With r2SCAN, we obtain for NbBiSr₂O₆ (I4/m) (cell parameters taken from Ba₂BiNbO₆) a computed E_gap of 2.6 eV.
Calculations on NbScSe₂Te₂ (P6̄m2) (cell parameters taken from YNbSe₂Te₂) with LDA yield a mean density of states in a window of roughly ±0.2 eV centred on EF of 0.981 states/eV per atom.
With r2SCAN, we obtain for BiBa₄Sb (I4mm) (-3% biaxial strain parallel to (001)) a strain perpendicular to the (001) plane of 1.442 %.
Calculations on MoTa₂HfC₄ (R3m) (+1.5% strain applied along the [11̄00] axis) with PBEsol yield a mean density of states in a window of roughly ±0.2 eV centred on EF of 0.322 states/eV per atom, an energy difference ΔE with respect to the unstrained lattice of 3.658 meV/atom and a σ_uniaxial (tensile > 0) of 7.180 GPa.
Calculations on α-quartz SiO2 (P3121) with Vashishta (force field) yield a modulus of rigidity (Hill average) of 27.38 GPa, a VRH Young's modulus of 66.37 GPa, an E − E(P3221) of 0.00 meV/atom, a νH of 0.212, a polycrystalline longitudinal elastic wave velocity vl of 5.324 km/s and a speed of sound (shear waves, polycrystal) of 3.218 km/s. In the lab, it shows a shear modulus of 45 GPa (quartz), a Young's modulus of 75.8 GPa (quartz, single crystal, whisker, 2-10 micron), a Poisson's ratio of 0.084 (single crystal, Hill average of measured single-crystal constants), a longitudinal speed of sound of 5900 m/s (quartz) and a transverse speed of sound of 4.09 km/s (295 K, Voigt-Reuss-Hill average of measured elastic constants).
With PET-OMat-S (machine-learned potential), we obtain for calcium fluoride (CaF₂) (Fm3̄m) (+2% strain applied along the [001] axis) an energy difference ΔE with respect to the unstrained lattice of 2.391 meV/atom and a σ_uniaxial (tensile > 0) of 2.727 GPa.
With LDA, we obtain for V₅P₄Br₄ (Cm) a volume of 17 Å3/atom.
Calculations on CsCu2Br3 (Cmcm) (at 3 GPa) with PBEsol yield a distance from copper to the furthest atom in its first coordination sphere of 2.735 angstrom and a (V − V0)/V0 of -14.47 %.
Calculations on niobium phosphide (NbP) (I4₁md) with PBEsol yield a modulus of rigidity (Hill average) of 111.6 GPa, a VRH Young's modulus of 283.0 GPa, a C11 of 345.9 GPa, a C12 of 168.4 GPa, a C13 of 136.4 GPa and a C33 of 275.1 GPa. When NbP (I41md) is measured, the C11 is 350 GPa (tetragonal non-centrosymmetric, single crystal, 77 K, ultrasound pulse-echo) and the C33 is 280 GPa (tetragonal, 1.8 K, ultrasound pulse-echo with density).
With LDA, we obtain for BeAu (Pm3̄m) (remark: doubtful) a bulk modulus B of 188 GPa.
Calculations on TiSn₃S₄Se₄ (P3m1) with PET-MAD-S 1.6+D3(BJ) (machine-learned potential) yield a bulk modulus B of 38 GPa.
With PBEsol, we obtain for C15 Zn₂Zr a mean density of states in a window of roughly ±0.2 eV centred on EF of 1.235 states/eV per atom.
With LDA, we obtain for GeSiS₂Se₂ (C2) (-0.5% strain applied along the [001] axis) an energy difference ΔE with respect to the unstrained lattice of 0.066 meV/atom and a σ_uniaxial (tensile > 0) of -0.127 GPa.
With revPBE, we obtain for In₃ScB₃ (R3m) (+1.5% biaxial strain parallel to (0001)) a mean density of states in a window of roughly ±0.2 eV centred on EF of 0.389 states/eV per atom.
Calculations on wurtzite CuI (P63mc) with GFN1-xTB (tight binding) (remark: without LO-TO splitting) yield a maximum zone-center phonon frequency (no LO-TO splitting) of 177 cm⁻¹. Measurements on CuI (F-43m) find a highest zone-centre phonon of 133 cm⁻¹ (single crystal, 80 K, Raman).
With r2SCAN, we obtain for PbTe (P63/mmc) a volumetric mass density of 6.451 g/cc, a mean nearest-neighbour (NN) spacing of 3.179 angstrom, a unit-cell parameter a of 5.505 angstrom, a cell length c of 6.566 angstrom and a ⟨dNN⟩ (Pb site, 5-fold coordination) of 3.220 angstrom. As measured, PbTe (halite type, Fm-3m) has a density of 8.27 g/cm³ (X-ray density).